DFT results

Pt3AuAl8 in Pm-3m, cubic by PBEsol -> atomic volume 17.3 Å³ per atom
Cu3Ag in I4/mmm, tetragonal by HSE06 -> atomic volume 13.5 Å³ per atom
BaCo2Sb2 in I4/mmm by HSE06 (remark: doubtful: it relaxed to a cell whose proportions differ from the given one's by over 8%) -> atomic volume 24.6 Å³ per atom
Ta5V in P2/m, monoclinic by r2SCAN -> atomic volume 17.3 Å³ per atom
Ag5Cu4 in I4/mmm, tetragonal by r2SCAN (remark: doubtful: two programs disagree under PBEsol) -> atomic volume 14.8 Å³ per atom
wurtzite CdSe in P63mc by optB86b-vdW -> atomic volume 29.1 Å³ per atom; vs lab value: volume = 28.05 Å³/atom (diffraction)
filled β-cristobalite-type CsTaN2 by LAK -> atomic volume 22.3 Å³ per atom
Na2CaGeCl6 in R3, rhombohedral, (0001) in-plane biaxial strain of -0.75% by PET-OMAD-S (machine-learned potential) -> atomic volume 25.2 Å³ per atom
In4AsPSb2 in I-4 by PBEsol -> atomic volume 30.4 Å³ per atom
GaAl4P5 in I-4, +1% biaxial strain in the (110) plane by r2SCAN -> atomic volume 20.8 Å³ per atom
ordered Hg0.8Zn0.2S0.8Te0.2 in Imm2, orthorhombic by HSE06 -> atomic volume 26.3 Å³ per atom
ordered Ba0.5Sr0.5Al2S2Se2 in C222, orthorhombic, under an applied pressure of 4 GPa by PET-OMat-S (machine-learned potential) -> atomic volume 24.5 Å³ per atom
Ti3Pt2Ga in P4/mmm, tetragonal by PET-OMat-S (machine-learned potential) -> atomic volume 15.6 Å³ per atom
BiTeF in P63mc, -2% biaxial strain in the (0001) plane by PET-MAD-S 1.6 (machine-learned potential) -> atomic volume 27.5 Å³ per atom
Ca2PdH4 in I4/mmm, tetragonal by r2SCAN0+SOC -> atomic volume 12.5 Å³ per atom
BSCl in P21/m by HSE06+D3 -> atomic volume 19.9 Å³ per atom
LiAsN2 in I-42d, tetragonal by revTPSS -> atomic volume 10.9 Å³ per atom
ordered SrMg0.5Cd0.5Al4 in Immm, orthorhombic by r2SCAN -> atomic volume 22.5 Å³ per atom
InSnSb in P3m1, trigonal by HSE06 -> atomic volume 29.5 Å³ per atom
ordered Mg3Ta0.5Nb0.5N3 in Amm2, orthorhombic by LDA+SOC -> atomic volume 12.6 Å³ per atom
FeMn4 in I4/m, tetragonal, under an applied pressure of 12 GPa by PBEsol -> atomic volume 10.0 Å³ per atom
Sc2S3 in R-3, rhombohedral, under an applied pressure of 2 GPa by AM05 -> atomic volume 20.6 Å³ per atom
Hf3PtS3Se5 in P3m1, trigonal by r2SCAN+rVV10 -> atomic volume 23.2 Å³ per atom
ScAlPAs in R3m, rhombohedral by PET-MAD-S 1.6 (machine-learned potential) -> atomic volume 24.5 Å³ per atom
MnGaSi in I4/mmm, -2% biaxial strain in the (001) plane by HISS -> atomic volume 12.5 Å³ per atom
LuBiO3 in R-3, rhombohedral, under an applied pressure of 8 GPa by r2SCAN -> atomic volume 13.8 Å³ per atom
MgLa4Ga in P4/mmm, tetragonal by PET-MAD-S 1.6 (machine-learned potential) -> atomic volume 30.9 Å³ per atom
Sr2CaAg in P4mm, tetragonal by PBEsol -> atomic volume 36.9 Å³ per atom
BiInSb2S6 in Cm, monoclinic by r2SCAN+D3(BJ) -> atomic volume 24.5 Å³ per atom
CaMgAgLa in Imm2, orthorhombic by HISS -> atomic volume 29.4 Å³ per atom
ZrFeIrIn in F-43m by PET-OMat-S (machine-learned potential) -> atomic volume 16.6 Å³ per atom
ZnAl2S4 in P-42m, tetragonal by PBEsol -> atomic volume 20.1 Å³ per atom; vs lab value: ZnAl2S4 (Fd-3m): volume = 17.88 Å³/atom (diffraction)